When KNaBiNbO6 (F-43m) is calculated with PW91 (remark: doubtful: it includes the strain energy of another functional's geometry), the formation energy from the elements is -1.78 eV/atom.
When 2H-silicon carbide is calculated with PET-OMat-S (machine-learned potential), the bulk modulus B0 is 209 GPa. In the lab, SiC (zinc-blende (B3, 3C), F-43m) shows a bulk modulus of 228 GPa (powder, 300 K, in situ synchrotron XRD).
When a film with its surfaces parallel to the (110) planes of Au3CuIn2 (roughly 8 Å in thickness, outermost In sites occupied by Al) is calculated with DFT (LDA) (remark: doubtful), the density of states within about 0.2 eV of the Fermi energy is 0.333 states/eV per atom.
We ran r²SCAN+D3(BJ) on Al-site Pb (Pb_Al) in ordered In0.5Al0.5N (R3m) (1 out of 7) and found that its maximum spin magnetic moment on a single atom is 0.168 Bohr magnetons.
We ran DFT-PBEsol on a (0 0 1) slab of palladium diphosphide (C2/c) (12.4 Å thick film) and found that its surface energy is 1.68 J m-2.
We ran PBE+D3(BJ) on S-site N (N_S) in MoSSe (P-3m1) (1 out of 8) and found that its cell length a is 3.201 Å, its unit cell dimension c is 12.37 Å, its doped-site bond distance d_avg, averaged over the 3 nearest neighbours is 1.996 Å and its relative variation of the volume per atom is -1.127 %.
When a (1 0 0) slab of erbium tantalate (I-4m2) (4.0 Å thick film) is calculated with DFT-PBEsol, the ionisation energy is 6.20 eV.
When Sr2ZnTeO6 (Fm-3m) is calculated with HSE06@PBE, the calculated E_gap is 3.10 eV. As measured, Sr2ZnTeO6 (C2/m) has a band gap of 4.14 eV (powder, 298 K, diffuse reflectance).
We ran DFT-PBEsol on Si-site In (In_Si) in zincblende Si0.5Ge0.5 (1 out of 27) and found that its ΔE_sub is 0.99 eV.
We ran DFT-PBEsol on a neutral In interstitial (In_i) in InAl2P3 (P3m1) (supercell size: 24 atoms, reference: pure elements) (remark: doubtful: it includes the strain energy of another functional's geometry) and found that its defect formation enthalpy ΔHf is 3.77 eV.
When a Cd substitutional (Cd_In) in indium (Fm-3m) (1 out of 27) is calculated with DFT (r2SCAN), the density of states within about 0.4 eV of the Fermi energy is 0.430 states/eV per atom.
We ran rev-vdW-DF2 on HSnPO3 (Cc) and found that its average volume per atom is 14.1 Å³ per atom. In the lab, HSnPO3 (Cc) shows a volume of 14.62 Å³/atom (295 K, diffraction).
When the (11-20) surface of Al4PBi2Sb (P3m1) (8.7 Å film) is calculated with DFT-PBE, the mean NN distance is 2.586 Å, the slab thickness between the outermost nuclei is 7.500 Å and the smallest interatomic separation is 2.312 Å.
When a (11-20) slab of SrLa (P-6m2) (7.7 Å thick film) is calculated with DFT-PBEsol, the work function Φ is 2.66 eV.
When a (1 1 0) slab of TaTi (Pm-3m) (6.9 Å thick film) is calculated with rev-vdW-DF2 (remark: doubtful: it includes the strain energy of another functional's geometry), the surface energy is 2.21 J m-2.
We ran DFT-PBEsol on a (1 0 0) slab of Ga6P5As (C2) (17.6 Å thick film) and found that its electron affinity (EA) is 4.26 eV.
We ran PET-MAD-S 1.6 (machine-learned potential) on Ba2AgSb (Fm-3m) and found that its average volume per atom is 36.2 Å³ per atom.
We ran PBE+D3(BJ) on S-site P (P_S) in TaWSSe3 (P3m1) (1 out of 4) and found that its density of states within about 0.4 eV of the Fermi energy is 0.391 states/eV per atom.
When a (0 1 0) slab of TaMo (Cmmm) (7.0 Å thick film) is calculated with DFT (LDA), the work function Φ is 4.57 eV.
When a (0 1 0) slab of PdNiGe2 (Pmn2_1) (16.7 Å thick film) is calculated with DFT-PBEsol, the mean NN distance is 2.406 Å, the slab thickness between the outermost nuclei is 15.69 Å and the smallest interatomic separation is 2.352 Å.
When SnSi2O6 (C2/c) is calculated with PET-OMat-S (machine-learned potential), the average volume per atom is 12.6 Å³ per atom.
We ran MACE-MPA-0 (machine-learned potential) on HfSn2SiO8 (C2) and found that its G_VRH is 11.14 GPa, its polycrystalline Young's modulus (Hill) is 28.01 GPa, its largest normal-mode wavenumber at the simulation cell's Brillouin-zone center is 939.6 cm^-1 and its energy of mixing ΔE_mix (reference states: HfSi3O8 and HfSn3O8, both in space group C2) is 15.04 meV atom⁻¹.
We ran r²SCAN+D4 on Br-site Te (Te_Br) in ordered CsI0.5Br0.5 (P4/mmm) (1 out of 8) and found that its total spin magnetic moment of the cell is 1 Bohr magnetons and its maximum spin magnetic moment on a single atom is 0.453 Bohr magnetons.
When a (11-20) slab of zinc silicon nitride (P3m1) (7.6 Å thick film) is calculated with DFT-PBEsol, the ionisation energy is 5.25 eV.
When the (001) surface of Ru2Si (Pnma) (7.4 Å film) is calculated with DFT-PBE (remark: doubtful: it includes the strain energy of another functional's geometry), the surface energy is 2.47 J m-2.
We ran EAM (force field) on L12 PdPt3 and found that its bulk modulus B0 is 284 GPa.
When a (1 0 0) slab of LaSi2NbO8 (I-4m2) (6.9 Å thick film) is calculated with DFT-PBEsol, the mean NN distance is 1.730 Å, the slab thickness between the outermost nuclei is 5.992 Å and the smallest interatomic separation is 1.581 Å.
We ran PET-OMAD-S (machine-learned potential) on L12 TiPt3 and found that its formation energy from the elements is -0.88 eV/atom.
We ran SevenNet-l3i5+D3(BJ) (machine-learned potential) on BaLa2HfO6 (P2_1/c) and found that its G_VRH is 47.64 GPa, its polycrystalline Young's modulus (Hill) is 124.6 GPa, its Poisson's ratio (Voigt–Reuss–Hill average) is 0.308, its longitudinal wave velocity of the polycrystalline aggregate is 4.962 km/s, its shear sound speed (polycrystalline) is 2.614 km/s and its θD^el is 342.3 K.
We ran DFT (r2SCAN) on a neutral Ge monovacancy (V_Ge) (site 1 of 6) in Sc5Ta5Ge6 (Pm) (supercell size: 32 atoms, reference: pure elements) and found that its defect formation enthalpy ΔHf is 3.59 eV.
We ran DFT-PBEsol on a neutral Cu-on-Al antisite (Cu_Al) in TiCu6Al (Pmm2) (32-atom simulation cell) and found that its mean outward relaxation of the nearest neighbours around the defect is -0.015 Å and its maximum displacement of a host atom from its unrelaxed position is 0.026 Å.
We ran DFT-PBEsol on MnCoPtNi (Imma) and found that its average volume per atom is 12.0 Å³ per atom.